Benchmark for C10H8BrNO3 (P21)

Volume. Calculations give 10.26 Å³/atom with r²SCAN+rVV10. Experiment gives 10.64 Å³/atom (100 K, diffraction).